Computed values

A (001)-cut slab of titanium (~12 Å thick, outermost Ti replaced by Sb) was studied in PBE, where its computed electronic band gap equals 0.00 eV.

Within HSE06@PBE, zinc tungstate in P2/c is found to have a computed electronic band gap of 4.77 eV.

Within LDA, a (10-10) slab of Ge3Si in P6_3mc (film thickness: 10.3 Å, termination: H) is found to have a computed electronic band gap of 0.78 eV.

The (10-10) surface of TaN in P-62m (16.5 Å film) was studied in PBE, where its computed electronic band gap equals 0.00 eV. In experiments on bulk TaN (ε, hexagonal, P-62m), the band gap is 0 eV (a metal, no gap).

Within r2SCAN+SOC, Th4AsP3Te4 in I-42m is found to have a computed electronic band gap of 0.00 eV.

Within r2SCAN+rVV10, TiV3O8 in C2/m is found to have a computed electronic band gap of 0.00 eV.

Within PBEsol, a (11-20) slab of ZnHgCdSe3 in P3m1 (t_film = 6.4 Å) is found to have a computed electronic band gap of 1.25 eV.

The (010) surface of SiO2 in Cc (8.7 Å film) was studied in PBE+D3, where its computed electronic band gap equals 1.67 eV. As measured, bulk SiO2 (phase not stated) has a band gap of 8.6 eV.

Within PBEsol, a (010)-cut slab of ZrSiN2F2 (≈7-Å-thick layer with the outermost F substituted by Cl, indices in the ordered crystal's lattice basis) is found to have a computed electronic band gap of 2.74 eV.

Within LDA, the (11-20) surface of InAl2BP4 in P3m1 (3.8 Å film) is found to have a computed electronic band gap of 1.21 eV.

Within PBEsol, a (001)-cut slab of tantalum disilicide (~8 Å thick, outermost Si replaced by Ge) is found to have a computed electronic band gap of 0.00 eV.

Within HSE06@PBE, the (001) surface of InCl in Cmcm (6.8 Å film) is found to have a computed electronic band gap of 2.70 eV.

Within PBEsol, TaNb3P4 in Pmm2 is found to have a computed electronic band gap of 0.00 eV.

Within HSEsol, a 2D sheet of MoSeTe in P6_3mc (1L nanosheet) is found to have a computed electronic band gap of 1.86 eV.

A (11-20) slab of Hg5Se2Te3 in R3m (t_film = 6.8 Å) was studied in PBEsol, where its computed electronic band gap equals 0.66 eV.

Within r2SCAN, Mg2SSe in R3m is found to have a computed electronic band gap of 3.53 eV.

Cs2SBr3I3 in R3m was studied in PBE+D3(BJ), where its computed electronic band gap equals 0.83 eV.

A (100) slab of GaAu in Pnma (t_film = 15.5 Å) was studied in PBE, where its computed electronic band gap equals 0.00 eV. In the lab, bulk GaAu (Pnma) shows a band gap of 0 eV (a metal, no gap).

A (10-10) slab of Li2HCl in R-3m (t_film = 6.7 Å) was studied in HSE06@PBE, where its computed electronic band gap equals 3.97 eV.

Within r2SCAN+rVV10, LuSi2NbO8 in I-4m2 is found to have a computed electronic band gap of 3.27 eV.

Within HSE06@PBE, the (100) surface of cristobalite-type BAsO4 in I-4 (9.0 Å film) is found to have a computed electronic band gap of 5.00 eV.

Within WC, a sheet of MgCdCl4 is found to have a computed electronic band gap of 4.22 eV.

Within PBE, a (010) slab of anticotunnite sodium sulfide (t_film = 6.5 Å) is found to have a computed electronic band gap of 1.81 eV.

Within LDA, a (11-20) slab of SnSiGe2 in R3m (film thickness: 6.3 Å, termination: H) is found to have a computed electronic band gap of 1.17 eV.